Calculated properties

crystal	space group	case	method	remark	result	expt.
Fe₂CoPd	R3m	-	PET-OMat-S (machine-learned potential)	without LO-TO splitting	ω_max(Γ) 270 1/cm	-
Gd₂SeTe	R3̄m	-	DFT-PBEsol	-	crystallographic density D_x 8.203 g/cm^3; mean distance to the closest neighbouring atom 2.925 angstrom; unit-cell edge length a 4.183 angstrom; c 20.89 angstrom; average Te-site bond length (6 nearest neighbors) 3.092 angstrom	-
Li₂CaSiO₄	I4̄2m	at 2.5 GPa	DFT-PBE	-	electron band mass 0.50 mₑ	-
WMoSTe3	Imm2	-	DFT (LDA)	-	V/N 23 Å³/atom	-
BaFe₂SnO₆	P4/mmm	-	PET-OMat-S (machine-learned potential)	without LO-TO splitting	ω_max(Γ) 562 1/cm	-
Li₄Mg₂PbSn	R3̄m	+3% uniaxial strain along [0001]	DFT-PBEsol	-	D(E) averaged from about 0.2 eV below to about 0.2 eV above E_F 0.240 states/eV per atom	-
TaNbTiN₃	P6̄	-	DFT-PBE	-	D(E) averaged from about 0.4 eV below to about 0.4 eV above E_F 0.258 states/eV per atom	-
HfZrS₂Se₂	-	isolated sheet	GLLB-SC	-	computed band gap 1.5 eV	-
VPtSe₄	P2/m	-	PBE+D3(BJ)	-	V/N 20 Å³/atom	-
HfSiS	P4/nmm	-	DFT-PBE	-	V/N 17 Å³/atom	volume 16.52 Å³/atom (diffraction)
GeBiSbS₄	R3m	+1% biaxial strain in the (0001) plane	rev-vdW-DF2	doubtful: the gap is so narrow that the bands may be inverted	directionally averaged hole effective mass (harmonic mean) 0.633 mₑ	-
NaCl-type TbAs	-	-0.5% uniaxial strain along [110]	MACE-MPA-0 (machine-learned potential)	-	V/N 25 Å³/atom	unstrained TbAs (Fm-3m): volume 24.69 Å³/atom (diffraction)